Computed values

compound; space group; functional; PBEsol volume at 300 K including vibrational effects [Å3/atom]; observed
Ag2S3Si; P21/c; PBEsol, at 300 K with vibrations; 20.89; -
zinc-blende magnesium telluride; -; PBEsol, at 300 K with vibrations; 33.60; MgTe (P63mc): volume 33.00 Å³/atom (diffraction)
Fe5Pd7; C2/m; PBEsol, at 300 K with vibrations; 13.66; -
Al4Fe3Mn2; P-3m1; PBEsol, at 300 K with vibrations; 12.08; -
ZrSiO4; I41/amd; PBEsol, at 300 K with vibrations; 10.98; volume 10.88 Å³/atom (diffraction)
Hf3O8Sn; P1; PBEsol, at 300 K with vibrations; 11.69; -
B2Co2Sc; I4/mmm; PBEsol, at 300 K with vibrations; 10.02; -